Computed values

According to SevenNet-l3i5 (machine-learned potential), SnCoFeV [No. 216] has an average volume per atom of 13.6 Å³/atom.
At the r2SCAN+rVV10 level, spinel MgV2O4 [Fd-3m] (+1.6% uniaxial strain along [001]) (remark: not the ground state) shows an average volume per atom of 10.5 Å³/atom. When unstrained MgV2O4 (Fd-3m) is measured, the volume is 10.66 Å³/atom (diffraction).
At the LDA level, TaSi4C3Ge2 [Cm] shows an average DOS within approximately ±0.2 eV of the Fermi level of 0.350 states/eV per atom.
According to r2SCAN+D4, PNSe [No. 145] has a static ε$_{r}$ of 10.9.